Simulation summary

Formula  Space group  System  Theory  Volume [Å³/atom]  measured
Co2Ni3Si10  Immm, orthorhombic  biaxially strained by +1% in the (001) plane  DFT (PBEsol)  12.9  -
Sc5InN6  Cmmm, orthorhombic  biaxially strained by -1% in the (100) plane  DFT (PBE)  11.6  -
Ru4Pt2NiAl7  P4mm, tetragonal  under uniaxial strain of -2.4% in the [110] direction  DFT (r2SCAN)  13.2  -
MgMn3Se4  P-4m2, tetragonal  -  DFT (PBEsol)  23.8  -
HfSiCSn  P3m1  -  DFT (PBE)  19.2  -
hcp Ge  -  -  GFN1-xTB (tight binding)  18.4  Ge (Fd-3m): volume 22.64 Å³/atom (298 K, diffraction)
LaO  Fm-3m, cubic  -  DFT (PBEsol)  16.5  -
Tl2LiInCl6  P-3m1, trigonal  at a pressure of 2 GPa  PET-OMat-S (machine-learned potential)  25.3  -
Mg2AgCd  Fm-3m, cubic  under uniaxial strain of +2% in the [111] direction  DFT-LDA  18.4  -
ordered Ge1.5SnSi0.5N4  Pm, monoclinic  under uniaxial strain of +3% in the [100] direction  DFT (PBEsol)  13.5  -
BiPO4  Cmcm, orthorhombic  -  PET-OMAD-S (machine-learned potential)  13.3  BiPO4 (P21/m): volume 13.44 Å³/atom (diffraction)
NbZr2TiO8  I-4, tetragonal  -  DFT (PBEsol)  10.8  -
ordered AlP0.25As0.75  Amm2, orthorhombic  -  DFT (r2SCAN)  22.3  -
α-LiAlO2  R-3m  -1.5% uniaxial strain along [0001]  DFT (PBE)  8.1  unstrained LiAlO2 (P41212): volume 10.52 Å³/atom (diffraction)
ordered W0.5Mo0.5STe  P-6m2, hexagonal  -  PBE+D3(BJ)  20.4  -
Ba2ScTaO6  Pmm2, orthorhombic  -  SCAN  14.0  -